DFT results

* lithium hexafluorophosphate (space group R-3): r²SCAN+rVV10 shear modulus 26 GPa, Young's modulus 61 GPa
* YCuSi (space group P6_3/mmc): PBEsol volume 18.0 Å³/atom; vs expt.: volume = 18.49 Å³/atom (diffraction)
* Cd3BeS4 (space group Pmn2_1): r²SCAN+rVV10 calculated least direct gap 2.17 eV
* D019 yttrium trialuminide, (20-21)-oriented surface: r²SCAN surface energy 1.31 J/m2
* CuMnCl3 (space group R-3): r²SCAN+U+rVV10 bulk modulus 31 GPa
* MgV4O10 (space group P-1): HSE06 calculated band gap 2.61 eV
* Mn2Sc2O7 (space group Fd-3m), (110) surface: r²SCAN ionization energy 6.18 eV
* Ba2FeO4 (space group P2_1/c): Meep, on r²SCAN with the gap of HSE06 wire-grid extinction ratio at 365 nm 1.6 dB, wire-grid transmittance at 365 nm 92 %